Calculated properties

A15 Cr3Ge, Sn substitutional on Ge (Sn_{Ge}), substituted fraction x = 1/8; r²SCAN; lattice parameter a: 4.574 angstrom; average of the 12 shortest interatomic distances from the doping site: 2.632 angstrom; relative change in volume per atom: 1.861 %
NiSeS (P213), Co substitutional on Ni (Co_{Ni}), substituted fraction x = 1/8; r²SCAN; lattice parameter a: 5.748 angstrom; average of the 6 shortest interatomic distances from the doping site: 2.360 angstrom; relative change in volume per atom: -0.825 %
RuN2 (Pnnm); r²SCAN; lattice parameter a: 4.071 angstrom; b-axis length: 4.891 angstrom; lattice parameter c: 2.711 angstrom; volumetric mass density: 7.941 g/cm3; ⟨dNN⟩: 1.578 angstrom; average N nearest-neighbor distance: 1.337 angstrom; vs lab value: a = 4.073, b = 4.888, c = 2.707 Å (on the paper's own axes)
Ga2Se2Te (I41md), Sc substituting for Ga, 1 in 12; r²SCAN; lattice parameter a: 7.373 angstrom; lattice parameter c: 10.89 angstrom; average of the 4 shortest interatomic distances from the doping site: 2.637 angstrom; relative change in volume per atom: 1.603 %
Mo3Al8 (C2/m), vanadium substitutional on Mo (11-fold site), substituted fraction x = 1/9; r²SCAN; lattice parameter a: 9.163 angstrom; b-axis length: 3.649 angstrom; lattice parameter c: 9.971 angstrom; average of the 11 shortest interatomic distances from the doping site: 2.729 angstrom; relative change in volume per atom: -0.339 %
In2GaP2Sb (Imm2), Si substitutional on Ga (Si_{Ga}), substituted fraction x = 1/5; r²SCAN; lattice parameter a: 4.245 angstrom; b-axis length: 12.54 angstrom; lattice parameter c: 6.019 angstrom; average of the 4 shortest interatomic distances from the doping site: 2.442 angstrom; relative change in volume per atom: 0.462 %
TiCu2Al (Fm-3m); r²SCAN; lattice parameter a: 5.981 angstrom; volumetric mass density: 6.271 g/cm3; ⟨dNN⟩: 2.590 angstrom; minimum nearest-neighbour distance: 2.590 angstrom; vs lab value: a = 6.024 Å (diffraction)
NbRu2Al (P4/mmm); r²SCAN; lattice parameter a: 3.101 angstrom; lattice parameter c: 6.070 angstrom; volumetric mass density: 9.162 g/cm3; ⟨dNN⟩: 2.658 angstrom; minimum nearest-neighbour distance: 2.649 angstrom
Sn2Ge7Si7 (Pm), Pb substitutional on Sn (Pb_{Sn}) (next to 3 Ge and 1 Si), substituted fraction x = 1/4; r²SCAN; lattice parameter a: 6.952 angstrom; b-axis length: 3.996 angstrom; lattice parameter c: 13.25 angstrom; average of the 4 shortest interatomic distances from the doping site: 2.628 angstrom; relative change in volume per atom: 0.512 %
In6AsSb5 (C2), Si substituting for As, 1 in 4; r²SCAN; lattice parameter a: 6.477 angstrom; b-axis length: 19.41 angstrom; lattice parameter c: 6.473 angstrom; average of the 4 shortest interatomic distances from the doping site: 2.601 angstrom; relative change in volume per atom: -0.554 %
Ti4AuC2As (P-6m2), Li substitutional on Au (Li_{Au}), substituted fraction x = 1/4; r²SCAN; lattice parameter a: 3.120 angstrom; lattice parameter c: 12.89 angstrom; average of the 12 shortest interatomic distances from the doping site: 3.011 angstrom; relative change in volume per atom: 0.142 %
Sr3Au2Sn (P4/mmm); PBEsol; lattice parameter a: 3.788 angstrom; lattice parameter c: 11.75 angstrom; volumetric mass density: 7.637 g/cm3; ⟨dNN⟩: 3.293 angstrom; minimum nearest-neighbour distance: 3.266 angstrom
Rb2Zn2OS2 (C2/m); r²SCAN; lattice parameter a: 12.03 angstrom; b-axis length: 3.921 angstrom; lattice parameter c: 7.641 angstrom
LaPt3Al2 (P6/mmm), Pb substitutional on Al (Pb_{Al}), substituted fraction x = 1/12; r²SCAN; lattice parameter a: 5.657 angstrom; lattice parameter c: 4.006 angstrom; average of the 6 shortest interatomic distances from the doping site: 2.743 angstrom; relative change in volume per atom: 1.986 %
V2AlN (R-3m); r²SCAN; lattice parameter a: 2.856 angstrom; lattice parameter c: 19.95 angstrom; volumetric mass density: 5.051 g/cm3; ⟨dNN⟩: 2.179 angstrom; minimum nearest-neighbour distance: 1.983 angstrom
Sr3B2O6 (R-3c), Ge substitutional on B (Ge_{B}), substituted fraction x = 1/8; HSE06; lattice parameter a: 9.092 angstrom; lattice parameter c: 12.79 angstrom; average of the 3 shortest interatomic distances from the doping site: 1.765 angstrom; relative change in volume per atom: 1.913 %